First-principles data

W₃MoS₂Se₆ (P3m1, #156), ε_biax = +0.75% in the (0001) plane / r²SCAN+D3(BJ) (remark: without LO-TO splitting) / highest zone-center phonon 420 cm-1
Ba₂Br₅ (Ibam, #72), ε_biax = -1.5% in the (001) plane / rev-vdW-DF2 / volume 32.6 Å³/atom
PdNiCuIn (I-4m2) / TPSS / volume 14.2 Å³/atom
Cu₄SSeTe₂ (P3m1, #156), +3% equibiaxial strain in (10-10), other strain components zero / optB88-vdW / density of states within about 0.2 eV of the Fermi level 0.807 states/eV per atom
NbCu₂ (I4/mmm, #139) / GGA-PBEsol / lowest optical phonon at the zone centre (negative if imaginary) 159.4 cm⁻¹
Mg₄Zn₄S₅Se₃ (P3m1, #156) / PET-MAD-S 1.6 (machine-learned potential) / formation energy -1.25 eV/atom
ScCo₂Pb (Fm-3m, #225) / r²SCAN+rVV10 / density of states within about 0.2 eV of the Fermi level 0.648 states/eV per atom / mean Fermi velocity 3.388 10⁵ m/s / spin polarisation near the Fermi level -23.73 % / largest spin moment on one atom 1.031 μB
orthorhombic tungsten phosphide, -1% [100] uniaxial strain / GGA-PBEsol / resistivity at 300 K 35.4 μΩ cm [expt.: unstrained WP (orthorhombic MnP-type (B31), Pnma): resistivity = 40 μΩ cm (single crystal, 295 K, four-probe resistivity)]
Ca₂AgAlS₄ (I-42m, #121) / GGA-PBEsol / electron effective mass 0.28 m_e
K₂TlInI₄ (P2/m, #10) / r²SCAN+rVV10 / formation energy -1.33 eV/atom
Ba₂SrCa (P4mm, #99) / AM05 / density of states within about 0.2 eV of the Fermi level 1.093 states/eV per atom / mean Fermi velocity 2.561 10⁵ m/s / Drude plasma energy (mean over directions) 2.065 eV / Drude plasma energy (in the basal plane) 2.036 eV / resistivity times mean free path, ρλ (mean over directions) 35.38 10⁻¹⁶ Ω m² / resistivity times mean free path, ρλ (in the basal plane) 35.53 10⁻¹⁶ Ω m²
In2Al3As3P2 (R3m), +1% biaxial strain in the (0001) plane, other dimensions held / r²SCAN / energy relative to the unstrained cell 2.632 meV/atom / mean in-plane stress, positive in tension 1.719 GPa
Cu₂Zn₃ (R-3m, #166) / PET-MAD-S 1.6 (machine-learned potential) / shear modulus (Hill average) 33.19 GPa / Young's modulus (Hill average) 90.51 GPa / elastic constant C11 205.8 GPa / elastic constant C12 79.15 GPa / elastic constant C13 48.31 GPa / elastic constant C33 230.7 GPa
VNi₂Ag (P4/mmm, #123), constrained to the VPd₂Ag lattice / PET-OMat-S (machine-learned potential) (remark: without LO-TO splitting) / highest zone-center phonon 216 cm-1
SrRuZnH₆ (R3m, #160) / WC / hole mass (harmonic mean over directions) 5.251 m_e
MgHg3S4 (I-42m) / r²SCAN / volume 25.1 Å³/atom
kesterite Ag₂ZnSiS₄ / PET-OMAD-S (machine-learned potential) / bulk modulus 71 GPa
ZrMnCoGe (F-43m, #216), constrained to the TiMnCoGe lattice / WC / calculated smallest direct gap 0.171 eV
CdNbAu₂ (P4/mmm, #123) / optB86b-vdW (remark: without LO-TO splitting) / highest zone-center phonon 190 cm-1
Ta₂GeSi₃ (Cm, #8) / r²SCAN / formation energy -0.30 eV/atom
rock-salt InSe (Fm-3m) / HSE06+D3(BJ) / density of states within about 0.2 eV of the Fermi level 0.433 states/eV per atom / mean Fermi velocity 9.499 10⁵ m/s
In5AlP2As4 (R3) / HSE / highest zone-centre vibration of the computed cell 378.0 cm⁻¹
TiAu4 (I4/m), -1.5% uniaxial strain along [100] / r²SCAN-L / density of states within about 0.2 eV of the Fermi level 0.713 states/eV per atom / energy relative to the unstrained cell 0.898 meV/atom / uniaxial stress, positive in tension -1.100 GPa
Sr₂Sc₂O₅ (C2/m, #12), constrained to the Ba₂Sc₂O₅ lattice / HSE / calculated smallest direct gap 4.754 eV
MgCd₃O₄ (P-43m, #215) / HSE12 / calculated band gap 2.27 eV
Ag₂ZnTiS₂Te₂ (Fmm2, #42) / PET-OMAD-S (machine-learned potential) / lowest optical phonon at the zone centre (negative if imaginary) 27.00 cm⁻¹
tetrarooseveltite (bismuth arsenate), ε_biax = -0.5% in the (110) plane / GGA-PBEsol / lowest optical phonon at the zone centre (negative if imaginary) 80.05 cm⁻¹ / mean electronic relative permittivity 5.540 / long-wavelength refractive index (mean over directions) 2.354 [expt.: unstrained BiAsO4 (tetrarooseveltite, scheelite type, I41/a): refractive index = 2.2 (at 589 nm, mean index)]
SrAgSCl (P4/nmm, #129), +2.4% [001] uniaxial strain / r²SCAN+D3(BJ)-ATM / static dielectric constant 27.7
Ca2MgSe3 (P-3m1), on the lattice of Ca2MgS3 / GGA-PBEsol / lowest optical phonon at the zone centre (negative if imaginary) 117.7 cm⁻¹ / mean electronic relative permittivity 6.479 / long-wavelength refractive index (mean over directions) 2.546 / birefringence (extraordinary less ordinary index) 0.007
LiTiRuSb (F-43m) / optPBE-vdW / formation energy -0.53 eV/atom
ScIn₄N₅ (I-4m2, #119) / LDA / electron effective mass 0.09 m_e
Ca2Au2AsBi (P3m1) / HSE / density of states within about 0.2 eV of the Fermi level 0.058 states/eV per atom / shear modulus (Hill average) 24.31 GPa / Young's modulus (Hill average) 62.20 GPa / elastic constant C11 121.8 GPa / elastic constant C12 71.85 GPa / elastic constant C13 26.64 GPa